formula	space group	case	theory	remark	result	lab value
Sr2MoRuO6 (100) surface	I4/m, no. 87	slab thickness = 8.4 Å	PBE	-	surface energy γ 1.16 J/m2	-
CdO	Fm-3m, no. 225	-	PBE+D3	-	cell volume per atom 13.6 Å3/atom	volume = 12.94 Å³/atom (diffraction)
β-tin Si	I41/amd	-	PBEsol	-	cell volume per atom 15.0 Å3/atom	Si (Fd-3m): volume = 20.02 Å³/atom (300 K, diffraction)
InScO3 (100) surface	C2/m, no. 12	slab thickness = 11.5 Å	PBEsol	-	electron affinity 4.16 eV	-
3R-Ta2CS2	-	-	PBE+D3(BJ)	-	density of states within about 0.4 eV of the Fermi energy 0.252 states/eV per atom	-
fcc Pd (111) surface	-	slab thickness = 9.0 Å	EAM (force field)	-	surface energy γ 1.22 J/m2	Pd (fcc, Fm-3m): mean surface energy = 2.1 J/m²
TiTaNb2N4	P3m1, no. 156	substitutional Zr on the Ta site, 1 in every 4 substituted	PET-MAD-S 1.6 (machine-learned potential)	-	ΔE_sub -1.11 eV	-
NaCdP	P63mc	Li substituting for Cd, 1 in 8	MACE-MPA-0 (machine-learned potential)	-	ΔE_sub -0.38 eV	-
Mg2STe	P3m1	neutral Mg vacancy (next to 1 S and 3 Te), 36-atom cell	PBEsol	doubtful	theoretical largest energy gap near the Fermi level 1.370 eV	-
Ca2TiSiO6	P4/mmm, no. 123	-	rigid-ion Morse (force field)	-	cell volume per atom 10.5 Å3/atom	Ca2TiSiO6 (Fm-3m): volume = 10.17 Å³/atom (diffraction)
SiC	C2, no. 5	neutral Si on the C site (site 3 of 3), 30-atom simulation cell	PBEsol+D3(BJ)	-	density of states within about 0.4 eV of the Fermi energy 0.164 states/eV per atom	-
ordered Zr0.5Ti0.5H	Pmmm, no. 47	neutral vacant Zr site, vs. pure elements, 32 atoms/cell	rev-vdW-DF2	doubtful: it includes the strain energy of another functional's geometry	defect formation enthalpy ΔHf 2.04 eV	-
VRuNb2O8	Immm, no. 71	-	optB88-vdW	doubtful: it includes the strain energy of another functional's geometry	ΔE_mix vs. Cmmm RuNbO4 and Cmmm VNbO4 -6.064 meV atom⁻¹	-
tetragonal BaTiO3	P4mm	neutral Ti vacancy, 40-atom cell, from the pure elements	PET-OMat-S (machine-learned potential)	-	defect formation enthalpy ΔHf 13.61 eV	-
HfSnS4	Imma, no. 74	-	PET-OMAD-S (machine-learned potential)	without LO-TO splitting	ω_max(Γ) 328 cm⁻¹	-
ZnS (001) surface	P42/mnm, no. 136	slab thickness = 15.2 Å	r2SCAN	-	valence band maximum below the vacuum level 6.29 eV	ZnS (phase not stated): ionisation energy = 7.5 eV
GaAlAsBi	R3m, no. 160	neutral Ga on the As site, vs. pure elements, 28 atoms/cell	LDA	-	defect formation enthalpy ΔHf 1.12 eV	-
α′-CoFe (110) surface	-	slab thickness = 4.0 Å	PBE	-	average nearest-neighbour interatomic distance 2.367 Å; slab thickness between the outermost nuclei 2.003 Å; separation of the closest pair of atoms 2.367 Å	-
Ta2O5 (010) surface	Pmmn, no. 59	slab thickness = 13.0 Å	vdW-DF	-	theoretical electronic band gap 0.93 eV	bulk Ta2O5 (phase not stated): band gap = 4.0 eV
Si3N4	-	(0001)-oriented film, ~7 Å thick, outermost N replaced by Sb	HSE06@PBE	-	theoretical direct gap Eg,dir 2.430 eV	-
WAs (10-10) surface	P63mc, no. 186	slab thickness = 7.9 Å	revPBE	doubtful: it includes the strain energy of another functional's geometry	surface energy γ -0.12 J/m2	-
ordered Cd0.5Mg0.25Zn0.25S0.5Se0.5	Fmm2, no. 42	-	PBE	-	theoretical density 4.364 g/cc; average nearest-neighbour interatomic distance 2.474 Å; lattice constant a 8.294 Å; cell length b 8.362 Å; unit-cell edge length c 11.78 Å; mean separation ⟨d⟩ between zinc and its 4 closest neighbors 2.438 Å	-
B2 IrAl (110) surface	-	slab thickness = 8.5 Å	PBE	doubtful: it includes the strain energy of another functional's geometry	surface energy γ 1.84 J/m2	-
ordered Mg0.25Cd0.5Zn0.25Te0.75S0.25	P1, no. 1	-	PBEsol	-	cell volume per atom 29.6 Å3/atom	-